hexagonal Sr₃InPO₃ (space group P6₃/mmc, #194) was studied in SevenNet-0 (machine-learned potential) (remark: without LO-TO splitting), where its highest optical phonon frequency at Γ equals 633 cm⁻¹. In the lab, unstrained Mn (I-43m) shows a volume of 12.21 Å³/atom (298 K, diffraction). rhombohedral Mn (space group R3̄m, #166) (+1% (0001) biaxial strain) was studied in MS-B86bl, where its volume equals 10.5 Å³/atom. In5Al2Sb7 (space group I-4m2) was studied in r²SCAN0, where its theoretical direct gap Eg,dir equals 1.561 eV. Experimentally, HgSe (F-43m) has a volume of 27.98 Å³/atom (diffraction). monoclinic HgSe (space group C2/m, #12) was studied in r²SCAN+rVV10, where its volume equals 24.8 Å³/atom. tetragonal Sr₄Sc₄In₃Ga (space group I4mm, #107) was studied in r²SCAN (remark: without LO-TO splitting), where its highest optical phonon frequency at Γ equals 232 cm⁻¹. monoclinic HgIn₂Te₂Se₂ (space group P2, #3) was studied in PET-OMAD-S (machine-learned potential), where its formation energy from the elements equals -0.34 eV atom⁻¹. Within rev-vdW-DF2, tetragonal HfTiZnIn (space group P4mm, #99) is found to have a volume of 18.5 Å³/atom. Ti4Fe (space group I4/m) (at 3 GPa) was studied in r²SCAN, where its DOS within ~0.2 eV of EF equals 1.186 states/eV per atom. trigonal CsLiHgF₆ (space group P312, #149) was studied in HSE06, where its DOS within ~0.2 eV of EF equals 0.909 states/eV per atom. trigonal Nb₂W₃Mo₄ (space group P3̄m1, #164) (+1% biaxial strain parallel to (0001), zero out-of-plane strain) was studied in HSE06, where its DOS within ~0.2 eV of EF equals 0.312 states/eV per atom, its strain energy equals 6.186 meV per atom and its avg. in-plane stress (+ = tension) equals 6.084 GPa. Within PET-MAD-S 1.6+D3(BJ) (machine-learned potential), Zr3S2Se4 (space group P-3m1) (+2% biaxial strain in the (0001) plane) is found to have a volume of 25.2 Å³/atom. SO2 (space group Ima2) was studied in LDA, where its theoretical energy gap equals 3.10 eV. monoclinic Rb₂YScSe₄ (space group P2/m, #10) was studied in HSE06, where its volume equals 29.2 Å³/atom. Within vdW-DF-C09, RbAuF6 (space group R-3) is found to have a theoretical direct gap Eg,dir of 1.871 eV. Within B3LYP, monoclinic RbNaCdO₂ (space group C2/m, #12) is found to have a bulk modulus B0 of 37 GPa. monoclinic Y₄CNS₂ (space group P2/m, #10) was studied in LDA, where its volume equals 17.3 Å³/atom.